tetragonal NiNb₄Si [#124] by r²SCAN+rVV10 → elastic shear modulus 113 GPa, Young's modulus 286 GPa
monoclinic Hf₃Ca₂O₈ [#12] by r2SCAN → ε_elec from r2SCAN 3.60
monoclinic dipotassium molybdate [#12] by HSE06 → theoretical energy gap 5.9 eV
rhombohedral HoSbTe₃ [#166] by r²SCAN+rVV10 → ΔE_f -0.8 eV atom⁻¹
tetragonal Pt₃CaAs [#129] by r2SCAN (remark: with spin-orbit coupling) → energy above the convex hull of competing phases 34 meV atom⁻¹
tetragonal In₃AgAs₂Se₂ (001) surface [#115] by r2SCAN → VBM depth below vacuum 5.8 eV
orthorhombic MoNbB (001) surface [#63] by r2SCAN → specific surface energy 3.5 J/m^2
rhombohedral TaUC₂ (10-14) surface [#166] by r²SCAN+rVV10 → specific surface energy 2.1 J/m^2
tetragonal Pd₂Tb₅Sb (001) surface [#140] by r2SCAN (remark: on the Sb side of (001), S next to Tb, H to Pd and Tb) → E_ads(dissociated H₂S, adjacent fragments, r2SCAN) -2.39 eV
orthorhombic PdNi₂P [#63] by r2SCAN → magnetization M 0.0 μB per atom
monoclinic ReSr₂LiN₄ [#11] by r2SCAN → compression modulus 83 GPa
cubic TlHo₃N (110) surface [#221] by r2SCAN → vacuum work function 2.8 eV
monoclinic GaCsP [#12] by r²SCAN+rVV10 → ΔE_f -0.4 eV atom⁻¹
orthorhombic RhTbSb [#62] by r²SCAN+rVV10 → compression modulus 126 GPa
rhombohedral Mo₁₆Hf₁₆C₃₁S [#160], spin polarization neglected by r2SCAN → atomic volume 12 Å^3/atom
rocksalt holmium phosphide by r²SCAN+rVV10 (remark: 4f moments left out) → magnetization M 0.0 μB per atom
wurtzite-derived Mg₂PN₃ by an optimally tuned hybrid (PBE-based) → theoretical lowest direct band gap minus fundamental band gap from the optimally tuned hybrid 0.71 eV, tuned fraction of short-range exact exchange 29.0 %, quadratic spread of the Wannier function used to tune the functional 1.32 Å²
orthorhombic Zn₄CdSe₄S [#44] by HSE06 → theoretical smallest direct band-gap energy E_g,dir 2.36 eV, bandgap calculated with spin–orbit coupling (SOC) 2.24 eV
triclinic Zr₈ScBi₁₅O₄₀ [#1] by r²SCANh → theoretical energy gap 3.2 eV
orthorhombic UAc₃O₇ [#63] by HSE06 → theoretical energy gap 3.8 eV
trigonal AlSiSe₃ [#162] by r²SCAN+rVV10 → magnetization M 0.0 μB per atom
Sc4Sb3Se [Cmmm] by r²SCAN+rVV10 → ΔE_f -1.3 eV atom⁻¹
hexagonal AlPtHf [#189] by a learned potential, on slabs that it relaxed and DFT didn't → area-weighted surface energy of the Wulff shape (MLIP-relaxed slabs, no DFT relaxation) 2.21 J/m^2, surface area share of the dominant form in the equilibrium morphology (slabs relaxed by ML potential, not DFT) 45.4 %, equilibrium crystal shape (ECS) flatness (slabs relaxed by ML potential, not DFT) 1.01, elongation of the equilibrium crystal shape from slabs relaxed with a machine-learned potential rather than DFT 1, sphericity of the equilibrium crystal shape from slabs relaxed with a machine-learning potential rather than DFT 0.97
cubic Mn₂Er₂O₇ [#227] by r2SCAN (remark: 4f moments left out; the magnetic order is undecided) → magnetization M 0.5 μB per atom; vs lab value: saturation moment per atom 1.718 μB (polycrystal, 2 K, magnetisation to 7 T)
trigonal InSiSe₃ [#162] by HSE06+D3 → ΔE_f -0.6 eV atom⁻¹
B2 AgMg (110) surface, slab: large by RPBE → DFT-RPBE H₂O adsorption energy -0.35 eV, DFT-RPBE NH₃ adsorption energy -0.51 eV, DFT-RPBE adsorption energy of H₂O relative to that of NH₃ 0.155 eV
hexagonal Re₃YbO₁₂ [#176] by r2SCAN → volumetric mass density 5.87 g/cc, energy above the convex hull of competing phases -100 meV atom⁻¹, crystal binding energy relative to isolated atoms 5.73 eV atom⁻¹
orthorhombic GaTi₄N₂ [#63] by r2SCAN → compression modulus 195 GPa
hexagonal Ni₄FeGd (11-21) surface [#187] by r2SCAN → specific surface energy 1.9 J/m^2
trigonal Zr₆O₂N [#162] by r2SCAN → magnetization M 0.0 μB per atom
Sc2Ni3Ru [P63/mmc] by r2SCAN → average energy of a set of vacancies 1.78 eV
rhombohedral tricalcium tungstate [#148] by r²SCAN+rVV10 → electron effective mass m* 2.07 m0